r2SCAN meta-GGA gives cubic Nb1 Re1 Ti2 (Fm-3m) a formation energy of -0.13 eV/atom. r2SCAN meta-GGA predicts that hexagonal strontium digallide (P6/mmm) has a formation energy of -0.60 eV/atom. r2SCAN meta-GGA gives Li2Te (Fd-3m) a formation energy of -0.89 eV/atom. When Li2Te (Fm-3m) is measured, the formation enthalpy is -85 kcal/mol, or -1.23 eV/atom (298 K). r2SCAN meta-GGA gives Li2MoO4 (Fd-3m) a formation energy of -2.31 eV/atom. In experiments on Li2MoO4 (R-3), the formation enthalpy is -363.36 kcal/mol (298 K). r2SCAN meta-GGA gives tetragonal F2 H1 Na2 Rb1 (I-4m2) a formation energy of -1.98 eV/atom. DFT (PBEsol) predicts that Li4BaAl (R-3m) has a formation energy of -0.04 eV/atom. r2SCAN+rVV10 predicts that HgGaBSe4 (I-4) has a formation energy of -0.39 eV/atom. r2SCAN+rVV10 gives Tl2IBr (R-3m) a formation energy of -0.81 eV/atom. r2SCAN meta-GGA gives tetragonal Sc2 Yb1 (I4/mmm) a formation energy of 0.09 eV/atom. r2SCAN+rVV10 predicts that cubic zinc thioindate (Fd-3m) has a formation energy of -0.84 eV/atom. r2SCAN meta-GGA gives KPd3P4 (P6/mmm) a formation energy of -0.44 eV/atom. DFT (PBE) gives tetragonal Ir2 Rh1 (I4/mmm) a formation energy of -0.02 eV/atom. r2SCAN meta-GGA predicts that orthorhombic Bi1 Ga1 O3 (Pmc21) has a formation energy of -1.65 eV/atom. r2SCAN meta-GGA predicts that SrTeO3 (Cc) (no spin) has a formation energy of -2.03 eV/atom. r2SCAN meta-GGA gives RbHSe (P21/m) a formation energy of -0.83 eV/atom. r2SCAN meta-GGA predicts that monoclinic Ga9 Rh2 (Pc) has a formation energy of -0.34 eV/atom. HSE06 hybrid DFT predicts that monoclinic Al1 N2 P1 (Cc) has a formation energy of -0.80 eV/atom. r2SCAN meta-GGA predicts that trigonal Cs2 F6 Li1 Tl1 (P-3m1) has a formation energy of -2.65 eV/atom. r2SCAN meta-GGA gives tetragonal germanium disulphide (P42/nmc) a formation energy of -0.36 eV/atom. Measurements on GeS2 (P21/c) find a formation enthalpy of -125 kJ/mol (at 298 K, by fluorine bomb calorimetry). r2SCAN meta-GGA predicts that monoclinic Mg1 O6 Si2 Zn1 (C2/c) has a formation energy of -2.77 eV/atom. r2SCAN meta-GGA predicts that Ca2AuIn (P4/mmm) has a formation energy of -0.69 eV/atom. vdW-DF3-opt2 gives Y2GeI2 (R-3m) a formation energy of -1.29 eV/atom. r2SCAN meta-GGA gives chalcopyrite MgSiN2 (I-42d) a formation energy of -1.34 eV/atom. r2SCAN+D4 predicts that orthorhombic bromine(I) oxide (Pna21) has a formation energy of 0.23 eV/atom.